Computed values

Calculations on SrP2Se6 in C2/m, monoclinic with r²SCAN yield a volume of 30.1 Å³ per atom.

With r2SCAN+rVV10, we obtain for TaO2(NO3) in P2_1/c, monoclinic a volume of 11.2 Å³ per atom.

With r2SCAN+U, we obtain for CdFeInO4 in Imma, orthorhombic a volume of 12.9 Å³ per atom.

Calculations on Y3Rh2Sb3 in R3m, rhombohedral with r²SCAN yield a volume of 23.7 Å³ per atom.

Calculations on Ca2ZrO3 in P63/mmc with r2SCAN+rVV10 yield a volume of 12.8 Å³ per atom.

When KFeO2 (Pbca) is measured, the volume is 15.55 Å³/atom (diffraction). With r²SCAN, we obtain for potassium ferrite in Fdd2, orthorhombic a volume of 15.7 Å³ per atom.

Calculations on Mg2WFe in P4/nmm, tetragonal with r²SCAN yield a volume of 18.2 Å³ per atom.

Calculations on BiCoMn2O6 in P2_1/c, monoclinic with r2SCAN+U+rVV10 yield a volume of 10.9 Å³ per atom.

With r2SCAN+rVV10, we obtain for InThMo2N5 in P2_1/m, monoclinic a volume of 15.1 Å³ per atom.

Calculations on La2Sm3Th3O12 in R3m with r2SCAN0 yield a volume of 16.4 Å³ per atom.

With r²SCAN, we obtain for BaAl2TeO6 in P4mm, tetragonal a volume of 11.4 Å³ per atom.

Calculations on Fe3RhSi4 in R3, rhombohedral with r²SCAN yield a volume of 11.5 Å³ per atom.